DFT results

## AuCu3-type YIn3 [Pm-3m]
LDA results
density ρ: 7.811 g/cm^3
mean nearest-neighbour (NN) spacing: 3.194 Å
unit-cell edge length a: 4.517 Å
mean distance d_avg of the 12 nearest atoms from the In site: 3.194 Å
measured: a = 4.593 Å

## Pt₆GeSi₂ [P6̄]
r²SCAN results
density ρ: 16.13 g/cm^3
mean nearest-neighbour (NN) spacing: 2.458 Å
unit-cell edge length a: 6.536 Å
unit cell dimension c: 3.616 Å
d_avg (Pt site to first-shell neighbours): 2.705 Å

## SnGe₂Pb₂ [R3m]
PBE results
density ρ: 6.625 g/cm^3
mean nearest-neighbour (NN) spacing: 2.745 Å
unit-cell edge length a: 4.529 Å
unit cell dimension c: 57.44 Å
mean distance d_avg of the 4 nearest atoms from the Pb site: 2.918 Å

## Zr3Al3C5 [P63/mmc]
r²SCAN results
density ρ: 5.135 g/cm^3
mean nearest-neighbour (NN) spacing: 2.143 Å
unit-cell edge length a: 3.348 Å
unit cell dimension c: 27.63 Å
mean distance d_avg of the 6 nearest atoms from the Zr site: 2.392 Å
measured: density 5.02 g/cm³ (ceramic), a = 3.347, c = 27.642 Å (powder, X-ray diffraction)

## HfMoS₄ [P2/m]
PBE+D3(BJ) results
density ρ: 5.963 g/cm^3
mean nearest-neighbour (NN) spacing: 2.450 Å
unit-cell edge length a: 5.690 Å
unit-cell edge length b: 3.365 Å
unit cell dimension c: 5.857 Å
β (conventional cell): 90.33 °

## 3C-SiC
LDA results
density ρ: 3.258 g/cm^3
mean nearest-neighbour (NN) spacing: 1.879 Å
unit-cell edge length a: 4.340 Å
minimum nearest-neighbour distance for Si: 1.879 Å
measured: density 3.22 g/cm³ (β, X-ray density), a = 4.348 Å (β (sphalerite), 298 K)

## In₈Te₃Se₃S₂ [P3m1]
PBE+D3(BJ) results
density ρ: 5.403 g/cm^3
mean nearest-neighbour (NN) spacing: 2.701 Å
unit-cell edge length a: 4.109 Å
unit cell dimension c: 33.69 Å
mean distance d_avg of the 4 nearest atoms from the In site: 2.729 Å

## VTaC₂ [P2/m]
PBE results
density ρ: 10.41 g/cm^3
mean nearest-neighbour (NN) spacing: 2.117 Å
unit-cell edge length a: 5.319 Å
unit-cell edge length b: 3.064 Å
unit cell dimension c: 7.512 Å
β (conventional cell): 90.24 °

## HfMo [Cmmm]
PBE results
density ρ: 12.36 g/cm^3
mean nearest-neighbour (NN) spacing: 2.797 Å
unit-cell edge length a: 3.361 Å
unit-cell edge length b: 4.905 Å
unit cell dimension c: 4.472 Å
mean distance d_avg of the 14 nearest atoms from the Hf site: 3.077 Å

## TaW₂MoS₈ [P6̄m2]
PBE+D3(BJ) results
density ρ: 7.049 g/cm^3
mean nearest-neighbour (NN) spacing: 2.420 Å
unit-cell edge length a: 3.190 Å
unit cell dimension c: 24.09 Å
mean distance d_avg of the 6 nearest atoms from the Ta site: 2.444 Å

## BaNi2GePb [I4mm]
PBE results
density ρ: 7.709 g/cm^3
mean nearest-neighbour (NN) spacing: 2.635 Å
unit-cell edge length a: 4.445 Å
unit cell dimension c: 11.65 Å
mean distance d_avg of the 4 nearest atoms from the Pb site: 2.625 Å

## PbSc₂ZrO₆ [P2₁/c]
PBEsol results
density ρ: 5.904 g/cm^3
mean nearest-neighbour (NN) spacing: 2.085 Å
unit-cell edge length a: 9.841 Å
unit-cell edge length b: 5.034 Å
unit cell dimension c: 5.501 Å
β (conventional cell): 91.85 °

## SnReSe₄ [P3̄m1]
PBE+D3(BJ) results
density ρ: 7.727 g/cm^3
mean nearest-neighbour (NN) spacing: 2.638 Å
unit-cell edge length a: 3.571 Å
unit cell dimension c: 24.16 Å
mean distance d_avg of the 6 nearest atoms from the Re site: 2.553 Å

## TaMo₃ [Cmmm]
PBE results
density ρ: 11.90 g/cm^3
mean nearest-neighbour (NN) spacing: 2.730 Å
unit-cell edge length a: 3.196 Å
unit-cell edge length b: 4.559 Å
unit cell dimension c: 8.980 Å
mean distance d_avg of the 8 nearest atoms from the Ta site: 2.792 Å

## YAg₂P₂ [I4/mmm]
PBEsol results
density ρ: 6.817 g/cm^3
mean nearest-neighbour (NN) spacing: 2.591 Å
unit-cell edge length a: 3.895 Å
unit cell dimension c: 11.77 Å
mean distance d_avg of the 4 nearest atoms from the Ag site: 2.631 Å

## GeZrCSn [P3m1]
PBEsol results
density ρ: 6.276 g/cm^3
mean nearest-neighbour (NN) spacing: 2.261 Å
unit-cell edge length a: 3.410 Å
unit cell dimension c: 7.739 Å
d_avg (Zr site to first-shell neighbours): 2.116 Å

## Zr₂CuZnSi₄ [P4̄m2]
PBEsol results
density ρ: 5.758 g/cm^3
mean nearest-neighbour (NN) spacing: 2.567 Å
unit-cell edge length a: 3.681 Å
unit cell dimension c: 9.016 Å
mean distance d_avg of the 12 nearest atoms from the Zr site: 2.843 Å

## PtSTe [R3m]
PBE+D3(BJ) results
density ρ: 9.572 g/cm^3
mean nearest-neighbour (NN) spacing: 2.579 Å
unit-cell edge length a: 3.688 Å
unit cell dimension c: 15.68 Å
mean distance d_avg of the 6 nearest atoms from the Pt site: 2.600 Å

## TaTi₂PtSi₄ [Pmmm]
PBEsol results
density ρ: 8.361 g/cm^3
mean nearest-neighbour (NN) spacing: 2.535 Å
unit-cell edge length a: 3.674 Å
unit-cell edge length b: 4.455 Å
unit cell dimension c: 7.089 Å
mean distance d_avg of the 12 nearest atoms from the Pt site: 2.739 Å

## L12-ordered Pt₃Ni, -0.5% biaxial strain in the (001) plane
PBE results
density ρ: 18.40 g/cm^3
mean nearest-neighbour (NN) spacing: 2.729 Å
shortest bond length from Ni to its first coordination sphere: 2.729 Å
distance from Ni to its farthest first-shell neighbor: 2.744 Å
ε⊥ (normal to the (001) plane): 0.600 %

## ordered Sc₀.₇₅Ga₀.₂₅N [R3̄m]
PBEsol results
density ρ: 5.056 g/cm^3
mean nearest-neighbour (NN) spacing: 2.195 Å
unit-cell edge length a: 3.133 Å
unit cell dimension c: 30.21 Å
mean distance d_avg of the 6 nearest atoms from the Ga site: 2.159 Å

## HfZrIn [Ima2]
LDA results
density ρ: 10.04 g/cm^3
mean nearest-neighbour (NN) spacing: 2.809 Å
unit-cell edge length a: 5.495 Å
unit-cell edge length b: 6.803 Å
unit cell dimension c: 6.809 Å
mean distance d_avg of the 10 nearest atoms from the In site: 2.902 Å

## AuScSeTe [P3m1], at 2 GPa
PBE results
density ρ: 6.736 g/cm^3
mean nearest-neighbour (NN) spacing: 2.642 Å
d_avg (Sc site to first-shell neighbours): 2.515 Å

## ScAlO₃ [C2/m]
LDA results
density ρ: 3.945 g/cm^3
mean nearest-neighbour (NN) spacing: 1.898 Å
unit-cell edge length a: 10.86 Å
unit-cell edge length b: 2.964 Å
unit cell dimension c: 6.497 Å
β (conventional cell): 105.0 °
measured: ScAlO3 (perovskite, Pnma): density 4.28 g/cm³